Compound	Symmetry	Case	measured	Method	Remark	Result
Cu2HgBr4	I-42m	-	-	DFT-LDA	-	compression modulus 26 GPa
rhombohedral As3SbW	R-3c	-	-	PET-MAD-S 1.6 (machine-learned potential)	-	mean atomic volume 21.5 Å³ per atom
monoclinic Se5Te	C2	-	-	r2SCAN+D3(BJ)	-	electron effective mass 0.10 m_e
orthorhombic LiMnO4Rh	Imma	-1% uniaxial strain along [100]	-	r²SCAN	-	calculated bandgap energy 0.79 eV
trigonal ordered MgPbSe1.5Te0.5	P3m1	-	-	PET-MAD-S 1.6 (machine-learned potential)	-	mean atomic volume 34.1 Å³ per atom
rhombohedral ordered ZnSn0.5Ge0.5O3	R3	-	-	PBE+D3	doubtful: it includes the strain energy of another functional's geometry	E_f -1.58 eV atom⁻¹
monoclinic ordered SnSe0.75S1.25	Cm	-	SnSe0.75S1.25 (alloy, P-3m1): optical gap 1.71 eV (300 K, piezoreflectance)	r2SCAN+rVV10	-	calculated bandgap energy 1.23 eV
rhombohedral Co3Pd2	R-3m	-0.8% biaxial strain in the (001) plane	-	GGA-PBEsol	-	lattice constant a 2.588 angstrom; unit-cell parameter c 31.45 angstrom; density 10.64 g/cm3; mean nearest-neighbor separation 2.512 angstrom; shortest Co–X distance (X in the first shell) 2.397 angstrom; first-shell Co bond distance (max.) 2.636 angstrom
Pb2SnSe3	P-3m1	on the lattice of Pb2SnS3	-	GGA-PBE	-	mean nearest-neighbor separation 2.966 angstrom; avg. NN distance at the Se site (6 neighbors) 2.979 angstrom
rhombohedral ClNi3PY2	R3m	-	-	optB86b-vdW	-	density of states N(E) averaged over approximately EF ± 0.2 eV 0.506 states/eV per atom
rhombohedral ordered Na0.5Li0.5Cl0.5I0.5	R3m	at 2 GPa	-	B3LYP	-	calculated bandgap energy 4.80 eV
monoclinic ordered Sc0.5Al0.5BN2	Pm	-1% uniaxial strain along [001]	-	GGA-PBEsol	-	lattice constant a 4.447 angstrom; b lattice parameter 2.878 angstrom; unit-cell parameter c 5.301 angstrom; density 3.665 g/cm3; mean nearest-neighbor separation 1.646 angstrom; shortest B–X distance (X in the first shell) 1.511 angstrom